Simulation summary

Calculations on TiSnTaS$_{6}$ [No. 156] (+1% biaxial strain in the (0001) plane) with r2SCAN+D3(BJ) yield a strain normal to the (0001) plane of -0.540 %.
Experiment gives unstrained MgO (Fm-3m) a volume of 9.31 Å³/atom (296 K, diffraction). With PBE+D3, we obtain for wurtzite MgO [P63mc] (+0.75% biaxial strain in the (0001) plane) a volume of 12 Å³ per atom.
Calculations on LaScO$_{3}$ (lanthanum scandium oxide) [No. 156] (on the lattice of LaLuO3) with DFT-r2SCAN yield a mean electron mass of 1.72 electron masses.
Calculations on LuTi2S4I [P4/mmm] with DFT-PBEsol yield a density of 4.501 g/cm³, a mean distance to the nearest neighbour of 2.439 Å, a lattice constant a of 4.642 Å, a lattice constant c of 9.004 Å and a mean distance from the Lu site to its 8 nearest neighbours of 2.825 Å.
Calculations on Hg3As2 [Pn-3m] with DFT-PBE yield a volume of 28 Å³ per atom.
With DFT-PBEsol, we obtain for ordered NiGe$_{0.5}$Si$_{0.5}$ [No. 26] (+1.2% biaxial strain in the (001) plane) a lattice constant a of 3.466 Å, a lattice constant b of 5.693 Å, a lattice constant c of 5.125 Å, a density of 7.164 g/cm³, a mean distance to the nearest neighbour of 2.296 Å and a shortest distance from Ge to its first shell of neighbours of 2.320 Å.
Calculations on ordered Al$_{0.25}$Ga$_{0.75}$N [No. 156] (-2.25% uniaxial strain along [11-20]) with AM05 yield a hole mass (harmonic mean over directions) of 0.501 m_e, an energy relative to the unstrained cell of 5.325 meV/atom and a uniaxial stress, positive in tension of -6.782 GPa.
Calculations on PbSn [No. 119] with DFT-r2SCAN yield a density of states within about 0.2 eV of the Fermi level of 0.512 states/eV per atom and a mean Fermi velocity of 12.76 10⁵ m/s.
With DFT-PBE, we obtain for TaGe [No. 216] a volume of 25 Å³ per atom.
Experiment gives CrSi2 (P6422) an electron mass of 20.2 m_e (C40, density-of-states). With DFT-r2SCAN, we obtain for CrSi2 [P6422] a mean electron mass of 0.90 electron masses.
Calculations on Pb$_{2}$SbNbO$_{6}$ [No. 38] with MACE-MPA-0 (machine-learned potential) (remark: doubtful: it relaxed to a cell whose proportions differ from the given one's by over 8%) yield a volume of 17 Å³ per atom.
Calculations on NaLi$_{2}$Bi$_{3}$S$_{6}$ [No. 12] (+1.5% biaxial strain in the (010) plane) with DFT-PBE yield a lattice constant a of 7.069 Å, a lattice constant b of 11.95 Å, a lattice constant c of 7.010 Å, a density of 5.102 g/cm³, a mean distance to the nearest neighbour of 2.777 Å and a shortest distance from S to its first shell of neighbours of 2.712 Å.
In the lab, TiO2 (TiO2 (B), C2/m) shows a band gap of 3.0 eV (n-type). With DFT-PBE, we obtain for titanium(IV) oxide(B) [No. 12] (+1.6% biaxial strain in the (001) plane, other dimensions held) a computed band gap of 2.7 eV.
With DFT-PBE, we obtain for a sheet of TaNbTe$_{2}$Se$_{2}$ a work function of 5.2 eV.
Calculations on NiAuMg$_{2}$ [No. 123] (+1% biaxial strain in the (110) plane) with revPBE yield a density of states within about 0.2 eV of the Fermi level of 0.465 states/eV per atom and a mean Fermi velocity of 6.605 10⁵ m/s.
Calculations on Tl$_{2}$Mn$_{2}$O$_{3}$ [No. 96] with PBE+U yield a net moment of 0.0 μB per atom.